Calculated properties

bismuthinite (Bi2S3) (Pnma) / CHGNet 0.3.0+D3(BJ) (machine-learned potential) / volume per atom 23.2 Å³ per atom [experimental value: volume 24.91 Å³/atom (diffraction)]
V₂TaSi₆ (C222) / DFT-PBEsol / volume per atom 13.2 Å³ per atom
In2B3N3P2 (R3m) / rev-vdW-DF2 / volume per atom 11.9 Å³ per atom
Sc₂Se₃ (scandium(III) selenide) (R3̄) / DFT (r2SCAN) / volume per atom 24.8 Å³ per atom
Cu2O (Pn-3m) / hybrid DFT (HSE06) / volume per atom 13.1 Å³ per atom [experimental value: volume 12.96 Å³/atom (diffraction)]
Ti₅Hf₃C₄S₂O₂ (Pm) / MACE-MPA-0 (machine-learned potential) / volume per atom 12.3 Å³ per atom
K₂CaSe₂ (P3̄m1), +1.6% biaxial strain in the (10-10) plane / DFT-PBEsol / volume per atom 31.1 Å³ per atom
Sn₄LiPt₃Sr₂ (P4̄m2) / DFT-PBEsol / volume per atom 22.8 Å³ per atom
Ni₄Zr₂HfGe₄ (Immm), -1% uniaxial strain along [100] / DFT (r2SCAN) / volume per atom 14.8 Å³ per atom
CoV₃ (Pm3̄n), -2% biaxial strain in the (110) plane / DFT (r2SCAN) / volume per atom 12.0 Å³ per atom
Al₂Cu₂ZnSe₆ (P1) / DFT-PBEsol / volume per atom 22.2 Å³ per atom
RbLiAg2Se2 (C2/m) / HISS+SOC / volume per atom 33.0 Å³ per atom
Ir₂Ti₂Lu (I4/mmm) / PET-OMat-S (machine-learned potential) / volume per atom 19.1 Å³ per atom
GaB₂As₂Sb (Imm2) / DFT-PBEsol / volume per atom 17.5 Å³ per atom
CoRh₅ (P3̄m1) / rVV10 / volume per atom 14.0 Å³ per atom
Ag₁₅P₄S₁₆Cl₃ (I4̄3d) / DFT (r2SCAN) / volume per atom 21.8 Å³ per atom [experimental value: volume 21.49 Å³/atom (diffraction)]
CaSr₂NAs (P4/mmm) / B1WC / volume per atom 24.1 Å³ per atom
Al₇P₄Sb₃ (R3m) / MACE-MPA-0 (machine-learned potential) / volume per atom 24.1 Å³ per atom
PtTa2Te6 (C2/m) / DFT (LDA) / volume per atom 25.0 Å³ per atom
C₁₄H₁₄N₄O₄ (P1̄) / r²SCAN+rVV10 / volume per atom 9.0 Å³ per atom [experimental value: volume 9.93 Å³/atom (298 K, diffraction)]
ordered Cd₀.₇₅Hg₀.₂₅Te (Pmm2) / DFT (r2SCAN) / volume per atom 35.3 Å³ per atom
Mo2Ga2C (P63/mmc), -0.8% uniaxial strain along [0001] / optPBE-vdW / volume per atom 14.8 Å³ per atom
SnS₂ (tin disulfide) (R3̄m), +2.4% uniaxial strain along [1-100] / rev-vdW-DF2 / volume per atom 23.7 Å³ per atom
SnZn₃CdO₆ (R3m) / SevenNet-l3i5 (machine-learned potential) / volume per atom 13.2 Å³ per atom
Mo₃HfN₄ (C2/m), -2% uniaxial strain along [001] / PET-OMAD-S (machine-learned potential) / volume per atom 10.2 Å³ per atom
Hf3S5Te (P3m1) / BEEF-vdW / volume per atom 25.6 Å³ per atom
ZrAl₂O₅ (Cmcm) / MACE-MPA-0 (machine-learned potential) / volume per atom 11.6 Å³ per atom
Sr3In2O4Te2 (R-3m), at 6 GPa / r²SCAN+D3(BJ) (remark: doubtful: it relaxed to a cell whose proportions differ from the given one's by over 8%) / volume per atom 18.6 Å³ per atom
Au₄Pd (Immm) / EAM (force field) / volume per atom 16.5 Å³ per atom
BaCu₂SnS₄ (CBTS) (I222), at 1 GPa / DFT (r2SCAN) / volume per atom 23.6 Å³ per atom
Ba4MgZn3Ge4 (Imm2) / DFT-PBEsol / volume per atom 27.5 Å³ per atom
HfGeO4 (I41/a) / DFT-PBEsol / volume per atom 10.3 Å³ per atom [experimental value: volume 10.34 Å³/atom (diffraction)]